KLi2AcBi2 (11-20) surface (P-3m1), 7.3 Å thick layer
functional: r²SCAN+SOC
remark: doubtful: it includes the strain energy of another functional's geometry
surface energy: 0.62 J/m^2

zinc-blende cadmium sulphide (F-43m), Cr substitutional on Cd (Cr_Cd), 1/16 substitution
functional: DFT-LDA
net magnetic moment of the simulation cell (spin only): 4 μB
maximum local spin moment: 3.533 μB

Al6Ge5 (R-3c)
functional: HSE06 hybrid DFT
calculated largest eigenvalue gap in the neighborhood of the Fermi level: 0.834 eV
calculated occupied-unoccupied gap: 0.834 eV

In2ZrI6 (R-3), sheet, 3 layers
functional: HISS
calculated lowest direct bandgap: 2.246 eV

Pb2Sn4Se5Te (P3m1), Au substitutional on Sn (Au_Sn) (site 2 of 4), 1/12 substitution
functional: PET-OMat-S (machine-learned potential)
energy of substitution: 1.18 eV

PbBrI (010) surface (Pnma), 11.2 Å thick layer
functional: HSE06 hybrid DFT
electron affinity: 3.71 eV

MgSc2Zr (P4/mmm), Hf substitutional on Zr (Hf_Zr), 1/8 substitution
functional: PET-MAD-S 1.6 (machine-learned potential)
energy of substitution: 0.12 eV

CdSb2 (P-3m1)
functional: r²SCAN+D4
remark: doubtful
Fermi-surface average of v_F: 8.133 10⁵ m/s

YNiGa (010) surface (Pnma), 8.5 Å thick layer
functional: r2SCAN meta-GGA
workfunction: 3.74 eV

Mn7FeAl8 (I4/mmm), close pair
functional: SOGGA11
remark: doubtful: it includes the strain energy of another functional's geometry
E_int of the pair (< 0 for attraction): -0.011 eV

MgCdZn2Te4 (Amm2), In substitutional on Zn (In_Zn), 1/8 substitution
functional: r2SCAN meta-GGA
a-axis length: 4.499 angstrom
b lattice parameter: 8.963 angstrom
c-axis lattice parameter: 12.79 angstrom
⟨d⟩ from the doped site to its 4 NNs: 2.942 angstrom
relative change in mean atomic volume: 2.439 %

HfTa4C5 (tetratantalum hafnium pentacarbide) (I4/m)
functional: PET-OMAD-S (machine-learned potential)
volume: 11.2 A^3/atom

MoCuAl10 (P-1)
functional: SG4
DOS within ~0.4 eV of E_F: 0.496 states/eV per atom

KFeMo2O8 (P-3), neutral Mo vacancy (V_Mo), pure-element reservoirs, 36-atom supercell
functional: HSE06 hybrid DFT
remark: doubtful: two programs disagree under PBEsol
defect formation energy: 11.58 eV

Pt2ZnSi (P2_1/m)
functional: DFT (PBEsol)
volume: 15.3 A^3/atom

Nb5Pt4Cu (P4/mmm), neutral Pt vacancy (site 1 of 2), 40-atom cell, from the pure elements
functional: PET-OMAD-S (machine-learned potential)
defect formation energy: 3.29 eV

SnGe14C (P3m1)
functional: BEEF-vdW
DOS within ~0.4 eV of E_F: 0.090 states/eV per atom

Cu2ZrSSeTe (C2/m)
functional: HSE06 hybrid DFT
minimum nearest-neighbour distance: 2.368 angstrom

Sr5Se4Te (I4/m)
functional: r2SCAN meta-GGA
volume: 32.2 A^3/atom

Au2CuSn4 (110) surface (C2/m), 7.7 Å thick layer
functional: PET-MAD-S 1.6 (machine-learned potential)
surface energy: 0.71 J/m^2

Ba7LaBi2Se4 (P1), large pair separation
functional: HISS
DOS within ~0.4 eV of E_F: 0.577 states/eV per atom

RhCuSe4 (P2/m), (100) surface, 14.4 Å film
functional: DFT (PBEsol)
DOS within ~0.2 eV of E_F: 0.422 states/eV per atom

Al4Se3S3 (Cm)
functional: DFT-LDA
calculated VBM–CBM gap: 2.11 eV

MgYSc2Zn4 (10-10) surface (R-3m), 4.1 Å thick layer
functional: r2SCAN meta-GGA
DOS within ~0.2 eV of E_F: 0.898 states/eV per atom

Ni3C (nickel carbide) (R-3c), Ta substitutional on Ni (Ta_Ni), Ta doping level: 4.17%
functional: r2SCAN meta-GGA
DOS within ~0.4 eV of E_F: 0.561 states/eV per atom

Au12Ge (Im-3)
functional: HISS
DOS within ~0.4 eV of E_F: 0.264 states/eV per atom

Ni2H (P-3m1)
functional: MVS
magnetic moment: 0.35 μB/atom

RbSc5Te2Se6 (Cm)
functional: r2SCAN meta-GGA
volume: 27.8 A^3/atom

M'-YTaO4 (P2/c), Gd substituting for Ta, 1 in 4
functional: r2SCAN meta-GGA
calculated largest eigenvalue gap in the neighborhood of the Fermi level: 3.706 eV
calculated occupied-unoccupied gap: 0.561 eV
measured: undoped YTaO4 (P2/c): band gap = 5.1 eV (powder, absorption edge and luminescence excitation)

K2NaIrH6 (Fm-3m), (110) surface, 11.3 Å film
functional: DFT (PBEsol)
surface energy: 0.46 J/m^2

Zr2Co2Au (100) surface (P4/mbm), 3.4 Å thick layer
functional: PBEsol+SOC
remark: doubtful: it includes the strain energy of another functional's geometry
surface energy: 2.12 J/m^2

Sn6Ge2TeSe7 (I4/mmm)
functional: r2SCAN meta-GGA
E_form: -0.30 eV atom⁻¹